Simulation summary

Task: estimate the r²SCAN result for Ag substituting for Pt in Hf5Co2Pt in Fmmm (1 in 4).
Answer: lattice constant a 10.05 Å, lattice constant b 10.08 Å, lattice constant c 11.44 Å, mean distance from the doped site to its 10 nearest neighbours 3.006 Å and change in volume per atom 0.716 %

Task: estimate the GGA-PBEsol result for the Sc_Ca defect in Cu3CaO4 in Cmmm, orthorhombic (1 in every 4 substituted).
Answer: lattice constant a 5.395 Å, lattice constant b 10.73 Å, lattice constant c 3.180 Å, mean distance from the doped site to its 8 nearest neighbours 2.308 Å and change in volume per atom -3.189 %

Task: estimate the r²SCAN result for AlIrMo in Imma, orthorhombic.
Answer: lattice constant a 4.599 Å, lattice constant b 5.106 Å, lattice constant c 7.489 Å, density 11.91 g/cm³, mean distance to the nearest neighbour 2.495 Å and shortest distance between two atoms 2.466 Å

Q: What does r²SCAN give for glaserite-type Mo2NaCs3O8?
A: The lattice constant a is 6.330 Å and the lattice constant c is 8.231 Å.
Measurements on it find a = 6.344, c = 8.219 Å (powder, 295 K, X-ray diffraction).

Task: estimate the GGA-PBEsol result for the Cd_Pd defect (site 1 of 4) in Ag2Pd9Cr in P4/mmm, tetragonal (1 in every 18 substituted) (remark: not the ground state).
Answer: lattice constant a 3.920 Å, lattice constant c 11.64 Å, mean distance from the doped site to its 12 nearest neighbours 2.732 Å and change in volume per atom 1.299 %

Task: estimate the r²SCAN result for the P_Sb defect (site 5 of 5) in ordered GaAs0.375Sb0.625 in P1, triclinic (1 in every 10 substituted).
Answer: lattice constant a 4.188 Å, lattice constant b 7.254 Å, lattice constant c 13.87 Å, mean distance from the doped site to its 4 nearest neighbours 2.419 Å and change in volume per atom -2.286 %

Task: estimate the GGA-PBEsol result for the O_F defect in PdSrF6 in R-3, rhombohedral (1 in every 24 substituted).
Answer: lattice constant a 5.417 Å, lattice constant c 14.94 Å, mean distance from the doped site to its nearest neighbour 1.836 Å and change in volume per atom -0.790 %

Task: estimate the r²SCAN result for MgLa4Ag2Zn in C2/m.
Answer: lattice constant a 9.423 Å, lattice constant b 5.439 Å, lattice constant c 9.395 Å, density 6.308 g/cm³, mean distance to the nearest neighbour 3.205 Å and mean distance from Zn to its 8 nearest neighbours 3.222 Å

Task: estimate the GGA-PBEsol result for the N_O defect (site 3 of 4) in FeLa3O6 in Cmc21, orthorhombic (doped with 4.17% nitrogen).
Answer: lattice constant a 9.334 Å, lattice constant b 11.71 Å, lattice constant c 5.649 Å, mean distance from the doped site to its nearest neighbour 1.735 Å and change in volume per atom 0.128 %

Q: What does r²SCAN give for the Pt_Au defect (14-fold site) in CuAu3Mg4 in R-3m, rhombohedral (1 in every 12 substituted)?
A: The lattice constant a is 4.559 Å, the lattice constant c is 22.43 Å, the mean distance from the doped site to its 14 nearest neighbours is 2.948 Å and the change in volume per atom is -0.810 %.

Q: What does r²SCAN give for the Y_In defect in TiAl3-type InPd3 in I4/mmm, tetragonal (doped with 20% yttrium)?
A: The lattice constant a is 4.154 Å, the lattice constant c is 7.545 Å, the mean distance from the doped site to its 12 nearest neighbours is 2.880 Å and the change in volume per atom is 1.806 %.

Task: estimate the r²SCAN result for the Pb_Co defect in CoAuO2 in P63/mmc, hexagonal (doped with 12.5% lead).
Answer: lattice constant a 2.950 Å, lattice constant c 12.26 Å, mean distance from the doped site to its 6 nearest neighbours 2.151 Å and change in volume per atom 5.546 %